Computed values

* tetragonal Ga2AlP3(100) slab (space group I-4m2, no. 119), 7.7 Å slab: HSE06@PBE theoretical smallest valence-to-conduction band gap at the same k-point 2.577 eV
* orthorhombic ordered GeS0.5Se0.5 (space group Pmc2_1, no. 26), ultrathin sheet, 2 monolayers: rVV10 theoretical smallest valence-to-conduction band gap at the same k-point 1.304 eV [experiment: bulk GeS0.5Se0.5 (alloy, Pnma): smallest direct gap 1.38 eV (polarised absorption and photoreflectance)]
* monoclinic ordered W0.5Mo0.5S1.25Se0.75 (space group Cm, no. 8), ultrathin sheet, 2 monolayers: r2SCAN+D3(BJ) theoretical smallest valence-to-conduction band gap at the same k-point 1.214 eV
* orthorhombic BaF2 (space group Pnma), (001) surface, 12.0 Å film: HSE03 theoretical smallest valence-to-conduction band gap at the same k-point 7.396 eV [experiment: bulk BaF2 (Fm-3m): smallest direct gap 11.0 eV (far-UV reflectance)]
* AuTlI4 (space group P21/c), sheet, 1 layer: DFT (LDA) theoretical smallest valence-to-conduction band gap at the same k-point 0.611 eV
* 2H-WS2 (space group P6_3/mmc, no. 194): r2SCAN+rVV10 theoretical smallest valence-to-conduction band gap at the same k-point 1.921 eV [experiment: smallest direct gap 1.97 eV (spectroscopic ellipsometry)]
* Ga2NP (space group P3m1), (11-20) surface, 5.3 Å film: PBE+D3(BJ) theoretical smallest valence-to-conduction band gap at the same k-point 1.161 eV
* gamma-InSe, ultrathin sheet, 2 monolayers: PBE+D3(BJ) theoretical smallest valence-to-conduction band gap at the same k-point 1.094 eV [experiment: bulk InSe (rhombohedral, R3m): smallest direct gap 1.35 eV]
* alpha-quartz SiO2 (space group P3121), (0001) surface, 7.4 Å film: BLYP theoretical smallest valence-to-conduction band gap at the same k-point 3.472 eV [experiment: bulk SiO2 (P42/mnm): optical gap 8.75 eV (single crystal, 290 K, optical absorption threshold)]
* monoclinic MoW2S6 (space group Cm, no. 8): PBE+D3(BJ) theoretical smallest valence-to-conduction band gap at the same k-point 1.106 eV
* monoclinic LiGaCl4 (space group C2/m, no. 12), ultrathin sheet, 1L: DFT (LDA) theoretical smallest valence-to-conduction band gap at the same k-point 3.166 eV
* orthorhombic ordered In0.5Ga0.5S(100) slab (space group Pmn2_1, no. 31), 3.8 Å slab: HSEsol theoretical smallest valence-to-conduction band gap at the same k-point 2.115 eV
* hexagonal InS (space group P-6m2, no. 187), ultrathin sheet, 1L: PBE0@PBE theoretical smallest valence-to-conduction band gap at the same k-point 3.502 eV [experiment: bulk InS (Pnnm): smallest direct gap 2.45 eV (single crystal, 290 K, electroreflectance)]
* rhombohedral ordered Mg0.5Cd0.5S0.5Se0.5(11-20) slab (space group R3m, no. 160), 6.2 Å slab: DFT-PBEsol theoretical smallest valence-to-conduction band gap at the same k-point 2.187 eV
* orthorhombic NaNO2 (space group Imm2, no. 44): DFT-HSE06 theoretical smallest valence-to-conduction band gap at the same k-point 4.627 eV [experiment: optical gap 3.14 eV (293.15 K, optical absorption edge)]
* trigonal GaAl2P3(11-20) slab (space group P3m1, no. 156), 9.7 Å slab: HSE06@PBE theoretical smallest valence-to-conduction band gap at the same k-point 1.888 eV